formula	space group	method	remark	calculated VBM–CBM gap [eV]	experiment
tetragonal gallium lead telluride (Ga<sub>2</sub>PbTe)	I-42d	HSE06+D3	-	0.0	-
TmCu4Ag	F-43m	r²SCAN	4f levels left out	0.0	-
monoclinic strontium zinc uranium oxide (Sr<sub>2</sub>ZnUO<sub>6</sub>)	P2<sub>1</sub>/c	r²SCAN	-	2.0	-
half-Heusler LiBeAs	-	r2SCANh	-	1.8	-
Ba3Lu4O9	R3	an optimally tuned hybrid with spin-orbit coupling	-	5.7	band gap = 5.64 eV (powder, diffuse reflectance)
orthorhombic bismuth gallium telluride (BiGaTe)	Pnma	G0W0 with spin-orbit coupling	-	0.6	-
HfTa3C2	P3m1	r²SCAN	-	0.0	-
zircon-type yttrium orthovanadate	-	HSE06	-	4.5	band gap = 3.5 eV (host of activated phosphor)
trigonal gallium aluminum nitride (GaAlN<sub>2</sub>)	P3m1	HSE06	-	4.2	-
C49 titanium disilicide	Cmcm	PBEsol	-	0.0	band gap = 0 eV (C49, metallic, no gap)
monoclinic lanthanum magnesium titanate (La<sub>2</sub>MgTiO<sub>6</sub>)	P2<sub>1</sub>/c	DD-r2SCANH with spin-orbit coupling	-	5.6	-
orthorhombic rubidium copper vanadium sulfide (RbCu<sub>2</sub>VS<sub>4</sub>)	Ama2	r²SCAN	-	1.3	band gap = 1.45 eV (optical measurement)
rhombohedral strontium tin oxide (Sr<sub>4</sub>SnO<sub>6</sub>)	R-3c	HSE06	-	4.7	-
Li2CdSnTe4	I-4	r²SCAN	-	1.4	-
wurtzite zinc selenide	-	HSE06	-	2.5	band gap = 2.8 eV (wurtzite, 0 K, direct)
orthorhombic niobium rhenium silicide (NbReSi)	Ima2	r²SCAN	-	0.0	band gap = 0 eV (a metal, no gap)
cubic barium peroxide (BaO<sub>2</sub>)	Pa-3	DD-r2SCANH with spin-orbit coupling	-	5.9	-
trigonal lead lanthanum bromide (PbLa<sub>2</sub>Br<sub>2</sub>)	P-3m1	HSEsol	-	0.5	-
X1-lanthanum oxyorthosilicate	-	r2SCAN0	-	7.3	optical gap = 4.94 eV (undoped, indirect Tauc plot, diffuse reflectance)
KZn4SbO7	P63mc	r²SCAN	-	1.7	-
orthorhombic ZnSiAsP	I2<sub>1</sub>2<sub>1</sub>2<sub>1</sub>	HSE06	-	1.8	-
cubic lanthanum magnesium oxide (La<sub>3</sub>MgO)	Pm-3m	r²SCAN	-	0.0	-
trigonal barium tetragermanate (BaGe<sub>4</sub>O<sub>9</sub>)	P321	HSE06	-	5.2	-
monoclinic lanthanum bismuth oxide (La<sub>2</sub>Bi<sub>4</sub>O<sub>9</sub>)	C2	HSE06	-	2.5	-